## Nb2V5Mo5 [#12], neutral vanadium antisite on the niobium site, supercell of 36 atoms
GGA-PBEsol results
mean density of states in a window of roughly ±0.4 eV centred on EF: 0.936 states/eV per atom

## PbCd5S3Se3 [#8], neutral cadmium-site vacancy (V_Cd) (site 3 of 5), supercell of 36 atoms
GGA-PBEsol results
remark: doubtful: the moment doesn't fit the electron count, so bands are partly filled on this k-mesh
net spin magnetic moment per cell: 1.454 μB
largest on-site spin moment: 0.166 μB

## (100)-oriented BaCaAsF surface [#129], 9.4 Å thick film
HSE results
E_vac − E_VBM: 3.27 eV

## (010)-oriented ZnInGeAs3 surface [#8], 8.2 Å thick film
MACE-MPA-0 (machine-learned potential) results
E_surf: 0.45 J/m²

## Zn4SSeTe2 [R3m]
HSE results
unit-cell parameter a: 4.147 Å
unit-cell parameter c: 40.59 Å

## GeSi4 [#88], arsenic atom occupying a germanium lattice site (As_Ge), site fraction 1/8
optB88-vdW results
theoretical largest energy gap near the Fermi level: 0.630 eV
theoretical energy gap between occupied and unoccupied states: 0.000 eV
experimental value: Si0.8Ge0.2 (alloy, amorphous): optical gap 1.62 eV (film, hydrogenated (a-Si1-xGex:H), glow discharge)

## Ti2TaW3N6 [#25], neutral tantalum antisite on the tungsten site (Ta_W) (site 2 of 2), 24-atom supercell, referenced to the pure elements
PET-OMAD-S (machine-learned potential) results
formation enthalpy: -1.69 eV

## YZn3, (001) film, about 10 Å thick, with Hg for the outermost Zn
r²SCAN results
work function Φ: 3.64 eV

## Sb6STe8, neutral antimony-site vacancy (V_Sb) (site 3 of 3) in a sheet, supercell of 30 atoms
GGA-PBEsol results
work function Φ: 5.19 eV

## (11-20)-oriented Ti2Cr2CN3 surface [#166], 5.9 Å thick film
TASK results
mean density of states in a window of roughly ±0.2 eV centred on EF: 0.329 states/eV per atom
spin polarization near the Fermi level: 21.17 %
largest on-site spin moment: 2.726 μB

## Ca2IrPdZn [Imm2], (100) surface, 8.3 Å film
GGA-PBEsol results
work function Φ: 3.31 eV

## Y2ScGa3O9 [#173]
HSE results
theoretical VBM–CBM gap: 4.68 eV

## (010)-oriented Y5ZrN6 surface [#12], 5.1 Å thick film
HSE results
work function Φ: 2.19 eV

## TaSn2Se6 [#12], 2D slab, 1 monolayer
r2SCAN+D3(BJ) results
mean density of states in a window of roughly ±0.2 eV centred on EF: 0.176 states/eV per atom

## ZnIn5As5Sb [#5], dopants on nearby sites
HSE results
theoretical largest energy gap near the Fermi level: 0.238 eV
theoretical energy gap between occupied and unoccupied states: 0.000 eV

## GeI2 (germanium diiodide) [#186], 2D slab, 2 layers thick
HSE results
theoretical VBM–CBM gap: 2.72 eV
experimental value: bulk GeI2 (P-3m1): band gap 2.59 eV (optical measurement)